When Tl6TeO6 (R-3) is measured, the volume is 19.02 Å³/atom (diffraction). r2SCAN+U predicts that rhombohedral Tl6TeO6 in R-3 has an atomic volume of 19.5 Å^3/atom.
r2SCAN+rVV10 gives rhombohedral Fe6Ga in R-3m a formation energy of -0.08 eV atom⁻¹.
DFT-r2SCAN gives rhombohedral Hf2ZnAl3 in R-3m a modulus of rigidity of 107 GPa and a Young's modulus of elasticity of 250 GPa.
Boltzmann equation in r2SCAN predicts that orthorhombic Y2ZrO5 in Pnma (temperature: 300) has a κl,avg (300 K, phonon BTE, r2SCAN) of 5.58 W/(m·K), a 300 K lattice thermal conductivity (LTC) in the lowest-κ direction from r2SCAN Boltzmann transport calculations of 4.32 W/(m·K), a max/min LTC anisotropy at room temperature (DFT-r2SCAN + BTE) of 1.87, a r2SCAN average phonon linewidth-to-frequency ratio at room temperature of 2.4 % and a Wigner coherence term as a fraction of the total lattice thermal conductivity at room temperature (r2SCAN, Boltzmann transport) of 10.00 %.